Simulation summary

DFT-PBEsol run on Pt2GeSi in Pmn21, at 10 GPa finished: V/N = 15 Å³ per atom
DFT-PBEsol run on Li4SnCO6 in C2, at 16 GPa finished: V/N = 9 Å³ per atom
DFT-PBEsol run on cubic SnAu₂Eu in Fm3̄m, biaxially strained by -1.2% in the (110) plane finished: V/N = 22 Å³ per atom
DFT-r2SCAN run on CdSb-type zinc monoantimonide, uniaxial [100] strain of +1% finished: V/N = 25 Å³ per atom [measured: unstrained ZnSb (Pbca): volume 24.41 Å³/atom (diffraction)]
rigid-ion Morse (force field) run on trigonal Zn₂MgO₃ in P3m1, under an applied pressure of 4 GPa finished: V/N = 11 Å³ per atom
PET-MAD-S 1.6+D3(BJ) (machine-learned potential) run on Ba3ZrHf2O9 in P4/mmm, -3% uniaxial strain along [001] finished: V/N = 14 Å³ per atom
MACE-MPA-0 (machine-learned potential) run on orthorhombic Zr₃SrBa₂O₉ in Pmm2 finished: V/N = 15 Å³ per atom
PET-OMAD-S (machine-learned potential) run on monoclinic Al₅Zn₂Cu₃ in Cm, uniaxial [001] strain of +1.2% finished: V/N = 15 Å³ per atom
DFT-PBE run on rhombohedral CuSbSe₂ (copper antimony diselenide) in R3m finished: V/N = 27 Å³ per atom
PET-OMAD-S (machine-learned potential) run on rhombohedral Sn₅Si₉ in R3m, uniaxial [112̄0] strain of -2.4% finished: V/N = 25 Å³ per atom
GFN1-xTB (tight binding) run on GeSi3C4 in Cm, +1% biaxial strain in the (001) plane finished: V/N = 12 Å³ per atom
DFT-PBEsol run on orthorhombic FeB₄ (iron tetraboride) in Pnnm, biaxially strained by -1.5% in the (010) plane finished: V/N = 7 Å³ per atom [measured: unstrained FeB4 (Pnnm): volume 7.28 Å³/atom (diffraction)]